Computed values

AM05 predicts that SnMgO3 (space group I4/mcm) has a calculated smallest direct gap of 1.953 eV.
LDA gives Ga2In4P3As3 (space group Cm) (-1.5% [001] uniaxial strain) (remark: doubtful: the gap is so narrow that the bands may be crossed or inverted) a calculated smallest direct gap of 0.115 eV.
LDA gives TiSiN2O (space group P21) (+4.5% biaxial strain in the (001) plane, other dimensions held) a calculated smallest direct gap of 2.203 eV.
HSEsol gives ordered MgSe0.75Te0.25 (space group Cm) (under biaxial strain of +3% in the (001) plane) a calculated smallest direct gap of 2.815 eV.
HSE06 gives a 2D slab of ZrO2 a calculated smallest direct gap of 6.683 eV.
HSE06@PBE predicts that Ag2Na3Cl5 (space group C2/m) (+1.5% [001] uniaxial strain) has a calculated smallest direct gap of 4.259 eV.
PBE0@PBE gives Zr3N4 (space group I-43d) a calculated smallest direct gap of 3.560 eV. In the lab, Zr3N4 (cubic Th3P4 type, I-43d) shows a band gap of 1.6 eV (direct; spectroscopy combined with theory, soft X-ray spectroscopy).
PBE0@PBE gives Al3GaZn2O8 (space group Cm) a calculated smallest direct gap of 5.192 eV.
HSE06 gives Al2GaScN4 (space group P4mm) a calculated smallest direct gap of 1.928 eV.
r2SCAN gives a 2D slab of GeSb2SeTe3 (both in-plane lattice constants changed by +2.4%) a calculated smallest direct gap of 0.464 eV.
GW (G₀W₀@PBE) predicts that Mg2PBr (space group P3m1) has a calculated smallest direct gap of 2.860 eV.
AM05 gives YKSi2O6 (space group I-42m) a calculated smallest direct gap of 3.491 eV.
PBEsol predicts that SrCO3 (space group R-3c) (on the lattice of CaCO3) has a calculated smallest direct gap of 5.147 eV.
r2SCAN gives Hf3GeO8 (space group P-4m2) a calculated smallest direct gap of 1.572 eV.
PBEsol+D3 gives a sheet of BiInSe3 (+0.75% biaxial strain in its plane) a calculated smallest direct gap of 1.493 eV.
optB86b-vdW predicts that tetragonal perovskite TiBaO3 (+1% [100] uniaxial strain) has a calculated smallest direct gap of 2.188 eV. When unstrained TiBaO3 (P4mm) is measured, the smallest direct gap is 3.05 eV (298 K, optical absorption).
B3PW91 gives 2H-WSe2 (-1.6% [1-100] uniaxial strain) a calculated smallest direct gap of 2.700 eV. Experimentally, unstrained WSe2 (2H, P63/mmc) has a smallest direct gap of 1.71 eV (77 K, A exciton transition energy, exciton binding not added).
AM05 predicts that ordered ZnS0.5Se0.5 (space group P3m1) (+4.5% [11-20] uniaxial strain) has a calculated smallest direct gap of 1.382 eV.
PBE predicts that NbScO4 (space group P-4m2) has a calculated smallest direct gap of 2.174 eV. In the lab, NbScO4 (monoclinic wolframite-type, P2/c) shows a band gap of 4.8 eV (powder, UV-vis diffuse reflectance).
HSE06+D3(BJ) gives Ge4SnSiN8 (space group R3m) (-0.5% biaxial strain in the (0001) plane) a calculated smallest direct gap of 2.828 eV.
PBEsol+SOC predicts that a sheet of CuBr has a calculated smallest direct gap of 1.560 eV.
GW (G₀W₀@PBE) gives HfSSe (space group P3m1) (under biaxial strain of +2% in the (0001) plane) a calculated smallest direct gap of 2.542 eV.
GLLB-SC predicts that Bi4PbTe7 (space group P-3m1) has a calculated smallest direct gap of 0.773 eV. In the lab, it shows a band gap of 0.2 eV.
HSE06+D3(BJ) predicts that B3 ZnO has a calculated smallest direct gap of 2.361 eV. As measured, it has a band gap of 3.27 eV (zinc blende).
HSE06 predicts that TiSc2SrO6 (space group R32) has a calculated smallest direct gap of 3.724 eV.
HSE06 gives SnSi2O6 (space group C222) (pressure: 12 GPa) a calculated smallest direct gap of 4.693 eV.
GW (G₀W₀@PBE) gives MoSTe (space group R3m) a calculated smallest direct gap of 1.846 eV.
HSE06@PBE predicts that MoW2Te6 (space group P3m1) has a calculated smallest direct gap of 1.358 eV.
PBE0@PBE predicts that Zr2N2O (space group P2_1/m) has a calculated smallest direct gap of 3.342 eV.
PBE gives Ta2LiRbO6 (space group R32) (cell parameters taken from KLiTa2O6) a calculated smallest direct gap of 2.510 eV.
PBE+D3(BJ) predicts that theta-Al2O3 (applied [001]–[010] shear of +3.38%) has a calculated smallest direct gap of 4.759 eV. Experimentally, unstrained Al2O3 (α, R-3c) has a band gap of 8.8 eV (300 K).
HSE06 gives calcite-type ScBO3 (space group R-3c) a calculated smallest direct gap of 6.315 eV.